Simulation summary

Nd2S2Te (I4/mmm); PET-OMat-S (machine-learned potential); formation energy from the elements: -1.65 eV atom⁻¹
FePtPd3Cu3 (Pmm2); SevenNet-0 (machine-learned potential); lowest optical-branch frequency at the BZ center (negative for an imaginary mode): 75.47 cm⁻¹
Mn4WV (P-3m1); r²SCAN; compression modulus: 297 GPa
Ta2SrO6 (P-31m), +2.4% biaxial strain in the (10-10) plane; r²SCANh; calculated Eg: 5.77 eV; vs measured: unstrained Ta2SrO6 (orthorhombic, Pnma): band gap 4.4 eV
BiBa2KO5 (Immm), -1.5% biaxial strain in the (010) plane; DFT-LDA; conduction-band effective mass: 0.63 m₀
CdB2O4 (Cccm); r²SCAN; formation energy from the elements: -2.15 eV atom⁻¹
Lu2O3 (Cmcm), -1% biaxial strain in the (010) plane; GGA-PBEsol; V/N: 12.3 Å³/atom; vs measured: unstrained Lu2O3 (I213): volume 13.94 Å³/atom (diffraction)
LuGaB2O6 (R-3), +1.5% biaxial strain in the (0001) plane; GGA-PBEsol; harmonic mean of the directional hole effective masses: 1.899 m₀; strain energy: 4.810 meV per atom; half-trace of the in-plane stress tensor (compression negative): 5.450 GPa